Computed values

| crystal | space group | method | volume per atom [Å^3/atom] | experiment |
|---|---|---|---|---|
| In4AlPAs4 | R3m | PET-MAD-S 1.6 (machine-learned potential) | 26.7 | - |
| Ag$_8$SO$_3$ | F$\bar{4}$3m, No. 216 | GGA-PBE | 20.5 | - |
| wurtzite SiGe | P63mc | LDA | 20.6 | - |
| AlInGa6Sb8 | F-43m | GGA-PBE | 30.8 | - |
| MgCd2Zn3O6 | C2 | PBE+D3(BJ) | 13.5 | - |
| In$_2$AlGaO$_6$ | R3, No. 146 | PBEsol+D3(BJ) | 10.8 | - |
| InAlO3 | Cm | MACE-MPA-0+D3(BJ) (machine-learned potential) | 11.2 | - |
| L12-ordered CuAu$_3$ | - | EAM (force field) | 15.3 | volume 15.58 Å³/atom (diffraction) |